Calculated properties

At the r2SCAN+U level, RaMn(CO3)F2 (P63/m, hexagonal) shows a V/N of 14 Å³ per atom. According to r2SCAN+U, NaMgNpBr6 (sodium magnesium neptunium bromide) (P-31c, trigonal) has a V/N of 32 Å³ per atom. According to r2SCAN, PtSi64 (R-3m) has a V/N of 20 Å³ per atom. According to r2SCAN+U, U2PuO6 (uranium plutonium oxide) (Immm, orthorhombic) has a V/N of 14 Å³ per atom. According to r2SCAN, intermetallic Ta2Ni3Ru3 (Pmmm, orthorhombic) has a V/N of 13 Å³ per atom. At the r2SCAN level, Ni8Bi8SI (P4, tetragonal) shows a V/N of 23 Å³ per atom. Experimentally, Ni8Bi8SI (P4) has a volume of 22.27 Å³/atom (293 K, diffraction). According to r2SCAN+rVV10, PrAl3Br12 (P3121) has a V/N of 35 Å³ per atom. According to r2SCAN+rVV10, C10H12N2O5 (P21) has a V/N of 8 Å³ per atom. At the r2SCAN level, intermetallic Y11Ag4In9 (Cmmm, orthorhombic) shows a V/N of 25 Å³ per atom. According to r2SCAN+rVV10, NaOsCl6 (sodium osmium chloride) (R-3, rhombohedral) has a V/N of 24 Å³ per atom. According to r2SCAN, NaRaTiNbO6 (F-43m, cubic) has a V/N of 13 Å³ per atom. According to r2SCAN, Li2ZnCl4 (lithium zinc chloride) (Pnma, orthorhombic) has a V/N of 20 Å³ per atom. In the lab, it shows a volume of 20.68 Å³/atom (diffraction).